## NiCu₂Al₂ [R3m]
PBEsol results
average volume per atom: 12.5 Å3/atom

## RuPd₂NiSi₄ [Pm]
PBEsol results
average volume per atom: 13.5 Å3/atom

## MnP-type palladium monosilicide [Pnma]
PBE results
average volume per atom: 15.2 Å3/atom
measured: volume = 14.51 Å³/atom (diffraction)

## GeGaSbS₄ [I-4m2]
MACE-MPA-0 (machine-learned potential) results
average volume per atom: 21.9 Å3/atom

## Ce₂SnO₆ [P-3m1]
CHGNet 0.3.0+D3(BJ) (machine-learned potential) results
average volume per atom: 12.7 Å3/atom

## Ti₃C₂Ge [P6₃/mmc], -3% uniaxial deformation along [1-100]
PBEsol results
average volume per atom: 11.8 Å3/atom

## lacunar spinel Mo₄AlS₈ [F-43m]
AM05 results
average volume per atom: 17.4 Å3/atom
measured: volume = 17.65 Å³/atom (diffraction)

## cubic perovskite lead zirconate
PBE+U results
average volume per atom: 14.7 Å3/atom
measured: PbZrO3 (Pbam): volume = 14.27 Å³/atom (100 K, diffraction)

## silicon (Si) [Ia-3], (001) biaxial strain, ε = +3%
SCC-DFTB (tight binding) results
average volume per atom: 19.3 Å3/atom
measured: unstrained Si (Ia-3): volume = 18.26 Å³/atom (diffraction)

## V3C2F [P-4m2]
PET-OMat-S (machine-learned potential) results
average volume per atom: 11.0 Å3/atom

## Sr₂CdGaBi₄ [I-4m2]
PET-OMAD-S (machine-learned potential) results
average volume per atom: 29.0 Å3/atom

## cubic aluminum fluoride
PBEsol results
average volume per atom: 11.7 Å3/atom
measured: AlF3 (R-3c): volume = 10.92 Å³/atom (diffraction)

## Ni₃Cu₃Sn₂ [R-3m], at 4 gigapascals
PBE results
average volume per atom: 13.4 Å3/atom

## ordered Mg₀.₇₅Hg₀.₂₅Se₀.₅Te₀.₅ [Pmmm]
r²SCAN results
average volume per atom: 24.4 Å3/atom

## BaIn2 [P4/nmm]
PBEsol results
average volume per atom: 33.2 Å3/atom

## FeCd₁₃ [C2/m], -1.5% uniaxial deformation along [010]
PET-OMat-S (machine-learned potential) results
average volume per atom: 21.7 Å3/atom

## trigonal tellurium
PBEsol results
average volume per atom: 32.1 Å3/atom
measured: volume = 33.77 Å³/atom (diffraction)

## SnPbCd₂Zn₄Te₈ [Pm], (010) biaxial strain, ε = +1.2%
PET-MAD-S 1.6 (machine-learned potential) results
average volume per atom: 33.3 Å3/atom

## InBAsSb [R3m]
PBEsol results
average volume per atom: 22.7 Å3/atom

## W5Mo [Cmmm], -3% uniaxial strain along [100]
PET-OMat-S (machine-learned potential) results
average volume per atom: 15.9 Å3/atom

## Ti₂SnO₆ [C2]
PET-OMat-S (machine-learned potential) results
average volume per atom: 20.0 Å3/atom

## TiCoNiSi₃ [R3m], (0001) biaxial strain, ε = -2%
PET-OMat-S (machine-learned potential) results
average volume per atom: 13.4 Å3/atom

## Mn₃Sn [P6₃/mmc], ferromagnetic (0001) planes stacked antiferromagnetically
revTPSS results
average volume per atom: 13.4 Å3/atom

## ordered Zr₀.₅Ti₀.₅SnSe₄ [P2/m]
PBE+D3(BJ) results
average volume per atom: 24.2 Å3/atom

## NiHgSi4 [P4/mmm], at 6 GPa
PBE results
average volume per atom: 16.2 Å3/atom

## NiZnSn2 [P-3m1], -1% biaxial strain in the (0001) plane
PBE results
average volume per atom: 19.5 Å3/atom

## HfSnS₂Se₂ [Pm], at 1 gigapascals
rev-vdW-DF2 results
average volume per atom: 24.0 Å3/atom

## TiFeH₂ [Cmmm], (001) biaxial strain, ε = -1.6%
CHGNet 0.3.0 (machine-learned potential) results
average volume per atom: 7.3 Å3/atom
measured: unstrained TiFeH2 (P2/m): volume = 7.78 Å³/atom (diffraction)

## Li2RhPtGa4 [R-3m]
CHGNet 0.3.0 (machine-learned potential) results
average volume per atom: 14.4 Å3/atom

## Mg₂ZnO₃ [P-3m1], -1% uniaxial deformation along [0001]
PET-OMAD-S (machine-learned potential) results
average volume per atom: 9.4 Å3/atom

## In3Ga3AlSb7 [R3m], -3% uniaxial strain along [0001]
PBE results
average volume per atom: 32.3 Å3/atom

## beta′-MgAg, (111) biaxial strain, ε = +1.5%
EAM (force field) results
average volume per atom: 20.1 Å3/atom
measured: unstrained MgAg (Pm-3m): volume = 17.64 Å³/atom (diffraction)